Cd2MgHg2ZnS6 (Cm) | PBEsol (remark: doubtful) | average high-frequency dielectric constant: 6.877 | n∞ (orientational average): 2.623
MgGa2SeSTe2 (P1) | PBEsol | average high-frequency dielectric constant: 7.826 | n∞ (orientational average): 2.797
zinc blende BeSe, at 20 GPa | r2SCAN | average high-frequency dielectric constant: 5.858 | n∞ (orientational average): 2.420 | extraordinary minus ordinary refractive index: 0.000 [measured: BeSe (F-43m) at ambient pressure: electronic permittivity 6.1]
AuAlSe2 (C2/c) | r2SCAN | average high-frequency dielectric constant: 8.420 | n∞ (orientational average): 2.902
Rb2CaClI3 (Immm) | r2SCAN | average high-frequency dielectric constant: 2.831 | n∞ (orientational average): 1.683
ZnCN2 (I-42d), -1.5% uniaxial strain along [110], other dimensions held | r2SCAN+D3(BJ)-ATM | average high-frequency dielectric constant: 3.489 | n∞ (orientational average): 1.868
PbTaNbO6 (Cm) | PBEsol | average high-frequency dielectric constant: 5.038 | n∞ (orientational average): 2.244
Sc3InGa2N6 (P3m1) | PBEsol (remark: doubtful) | average high-frequency dielectric constant: 10.30 | n∞ (orientational average): 3.210